Crystal & Space group & Method & Result & lab value \\
\hline
AgAlO3Zn & Cm & DFT (r2SCAN) & calculated least direct gap 1.49 eV & - \\
Cu2MnTe5W & P-42_1m & hybrid DFT (HSE06) & calculated least direct gap 1.47 eV; calculated band gap with spin-orbit coupling 1.13 eV & - \\
CuHfO6Y2 & P2_1/c & DFT (r2SCAN) & calculated least direct gap 1.05 eV & - \\
Cr3S12Sc2 & P321 & hybrid DFT (HSE06) & calculated least direct gap 1.06 eV & - \\
LiTi2S3Cl3 & P-31m & hybrid DFT (HSE06) & calculated least direct gap 1.25 eV & - \\
La3O14PbW4 & C2/m & r2SCAN+U & calculated least direct gap 0.95 eV & - \\
ordered Cs0.8K0.2S & Cm & hybrid DFT (HSE06) & calculated least direct gap 2.58 eV; calculated band gap with spin-orbit coupling 2.58 eV & - \\
HgIn4Se9Zn2 & P1 & hybrid DFT (HSE06) & calculated least direct gap 1.64 eV & - \\
elpasolite-type AgCs2F6In & - & HSEsol & calculated least direct gap 4.05 eV; density 5.50 g/cm³; energy above competing phases -26 meV/atom & - \\
(O2)Al2F8 & P-1 & r2SCAN+rVV10 & calculated least direct gap 1.50 eV & - \\
CuSTeY & Pnma & hybrid DFT (HSE06) & calculated least direct gap 1.69 eV; calculated band gap with spin-orbit coupling 1.57 eV & - \\
Cu3GeO5 & P-1 & DFT (r2SCAN) & calculated least direct gap 0.69 eV & - \\
AgAuTe & I4_122 & hybrid DFT (HSE06) & calculated least direct gap 1.09 eV & - \\
Al2CuLiTe4 & I-4 & hybrid DFT (HSE06) & calculated least direct gap 2.62 eV & - \\
ordered Mg0.25Zn0.75S & R3m & hybrid DFT (HSE06) & calculated least direct gap 3.19 eV & Mg0.25Zn0.75S (alloy, P63mc): band gap 3.95 eV (film, 300 K, optical transmission) \\
MgO5SiTe & Cmcm & r2SCAN+rVV10 & calculated least direct gap 4.12 eV & - \\